First-principles data

Pd5SnTe2 (I4/mmm, No. 139) (under biaxial strain of +2% in the (001) plane) was studied in rev-vdW-DF2, where its calculated band gap equals 0.00 eV.
Li2HgSiSTe3 (Cm, No. 8) was studied in HSE06 hybrid DFT (remark: doubtful), where its electron effective mass equals 0.18 electron masses.
Within AK13, BaSrCa2Bi2O (I4mm, No. 107) (same cell size and shape as BaSrCa2Sb2O) is found to have an electron effective mass of 0.28 electron masses.
Within r2SCAN meta-GGA, Ti3VC3N (R3m, No. 160) is found to have a formation energy of -1.18 eV per atom.
CoNi3Al2 (Pmmm, No. 47) (120-degree spiral spin configuration) was studied in DFT (PBEsol), where its largest spin moment on one atom equals 1.499 μB and its energy relative to the parallel start equals -5.753 meV per Co atom.
Within r2SCAN meta-GGA, Ta5Co (P4/mmm, No. 123) is found to have a volume of 16.7 Å³ per atom.
Co2WSi3 (P-4m2, No. 115) was studied in DFT (PBEsol), where its elastic constant C44 equals 97.95 GPa, its Poisson's ratio (Hill average) equals 0.286, its longitudinal speed of sound in a polycrystal equals 6.697 km/s, its transverse speed of sound in a polycrystal equals 3.664 km/s and its elastic Debye temperature equals 513.1 K.
HfGeO4 (Cmmm, No. 65) was studied in DFT-LDA, where its volume equals 10.7 Å³ per atom. In the lab, HfGeO4 (I41/a) shows a volume of 10.34 Å³/atom (diffraction).
Within HSE03, Ni2S (Cmcm, No. 63) is found to have a density of states within about 0.2 eV of the Fermi level of 0.558 states/eV per atom.
Ni6Cu5Al (Immm, No. 71) (-2% uniaxial strain parallel to [010]) was studied in r2SCAN meta-GGA, where its density of states within about 0.4 eV of the Fermi level equals 1.013 states/eV per atom, its energy relative to the unstrained cell equals 0.896 meV/atom and its uniaxial stress, positive in tension equals -1.121 GPa.
In2GeS (Cm) was studied in DFT (PBEsol), where its density of states within about 0.4 eV of the Fermi level equals 0.228 states/eV per atom and its energy relative to the I-42d order equals 68.42 meV/atom.
Within RPA@r2SCAN, ScIrRu2 (P4/mmm, No. 123) is found to have a formation energy of -0.26 eV per atom.
AsSe2 (C2/m, No. 12) was studied in HSE06+D3, where its volume equals 25.8 Å³ per atom.
NiLiAs (F-43m, No. 216) was studied in PET-OMat-S (machine-learned potential), where its shear modulus (Hill average) equals 31.09 GPa, its Young's modulus (Hill average) equals 82.85 GPa, its elastic constant C11 equals 120.9 GPa, its elastic constant C12 equals 63.16 GPa, its elastic constant C44 equals 32.67 GPa and its Poisson's ratio (Hill average) equals 0.332.
Within DFT (PBEsol), Ca4N2HBr (R-3m) is found to have a shear modulus (Hill average) of 39.87 GPa, a Young's modulus (Hill average) of 97.24 GPa, an elastic constant C11 of 134.1 GPa, an elastic constant C12 of 36.93 GPa and an elastic constant C13 of 25.53 GPa.
Within HSE06 hybrid DFT, VNiSi3 (P2/m, No. 10) (remark: doubtful: the cell isn't fully relaxed) is found to have a calculated band gap of 0.00 eV.
Sc2Se (P-3m1, No. 164) was studied in HSE06 hybrid DFT (remark: doubtful: it includes the strain energy of another functional's geometry), where its formation energy equals -1.09 eV per atom.
SrPdNiAl5 (Imm2, No. 44) was studied in DFT (PBEsol), where its volume equals 17.9 Å³ per atom.
Within RS-DDH, Sr3Al3Si2SbO14 (P321) (+1.5% biaxial strain in the (0001) plane) is found to have a calculated smallest direct gap of 7.401 eV.
RbKH2S2O6 (P1) (-1.5% uniaxial strain along [001]) was studied in DFT (PBEsol), where its electron effective mass equals 1.35 electron masses.
Within r2SCAN meta-GGA, Ca2PdCuP2 (P-6m2) (+2% biaxial strain in the (0001) plane) is found to have a volume of 19.8 Å³ per atom.
RaMnTeO6 (P312, No. 149) (external pressure of 4 GPa) was studied in DFT (PBEsol), where its electron effective mass equals 0.87 electron masses.
LuCuO2 (P63/mmc) was studied in MACE-MPA-0 (machine-learned potential), where its lowest optical phonon at the zone centre (negative if imaginary) equals 32.37 cm⁻¹.
1T-HfSe2 (P-3m1) (-1.5% uniaxial strain along [0001]) was studied in r2SCAN+D3(BJ), where its volume equals 24.8 Å³ per atom.